According to DFT (PBEsol), Ga3PBi2 [P3m1] has a density of states N(E) averaged over approximately EF ± 0.2 eV of 0.132 states/eV per atom, an isotropic shear modulus μ (Hill approximation) of 24.16 GPa, a VRH Young's modulus of 62.29 GPa, a c11 of 83.02 GPa, a c12 of 34.82 GPa and a c13 of 27.81 GPa.

At the DFT (PBEsol) level, titanium(III) nitride (ε_biax = +0.5% in the (001) plane) shows an ab-plane electron-phonon resistivity at 300 K of 15.21 μΩ·cm, a ρc (phonon-limited, 300 K) of 13.97 μΩ·cm, an electron-phonon coupling constant λ of 0.689 and an electron mean free path at 300 K of 4.182 nm. When unstrained TiN (Fm-3m) is measured, the resistivity is 21.7 μΩ cm (bulk).

At the DFT (r2SCAN) level, LiCd₂AlSe₄ [I4̄] (at p = 2 GPa) shows a calculated smallest direct gap of 2.347 eV.

According to hybrid DFT (HSE06), Cd₅SSeTe₃ [R3m] (-1.6% axial strain in the [0001] direction) has a calculated energy gap of 1.0 eV.

According to r2SCAN+D3(BJ), Ti₃Mg₂ [R3̄m] (ε_biax = -0.8% in the (0001) plane) has a density of states N(E) averaged over approximately EF ± 0.2 eV of 0.994 states/eV per atom, a spin polarisation in the vicinity of the Fermi level of -4.59 %, a maximum atom-resolved spin moment of 1.019 μB, a ΔE vs. the undeformed cell of 1.182 meV/atom and a direction-averaged in-plane stress σip (positive for tension) of -1.328 GPa.

At the MACE-MPA-0+D3(BJ) (machine-learned potential) level, CdHgZn₂Te₂Se₂ [P2] shows a highest phonon frequency at q = 0 for the cell used in the calculation of 190.7 cm-1 and an E_mix (ref. CdHgZn₂Se₄ and CdHgZn₂Te₄, both P4̄2m) of 16.34 meV/atom.

At the DFT (PBEsol) level, Zr₄MgSiC₂ [P6̄m2] (remark: without LO-TO splitting) shows an ω_max(Γ) of 571 cm-1.

At the MACE-MPA-0 (machine-learned potential) level, Pt₃ZnGa₂ [P4/mmm] shows an E_f of -0.5 eV/atom.

According to vdW-DF3-opt2, La₂AgAuO₆ [Pm] has a calculated energy gap of 1.2 eV.

According to PET-OMat-S+D3(BJ) (machine-learned potential), greenockite (cadmium monosulfide) ([0001], [11̄00] shear strain component = +1.5%) (remark: without LO-TO splitting) has an ω_max(Γ) of 297 cm-1. Measurements on CdS (F-43m) find a highest zone-centre phonon of 246 cm⁻¹ (film, 4.1 nm, 100 K, in situ resonant Raman).

According to DFT (r2SCAN), barium metavanadate [Pbam] has a calculated energy gap of 2.2 eV.

At the DFT (r2SCAN) level, GaAl₂AsSb₂ [P3m1] (remark: doubtful) shows a c-axis component of the lattice thermal conductivity tensor at 300 K of 14.21 W/m-K.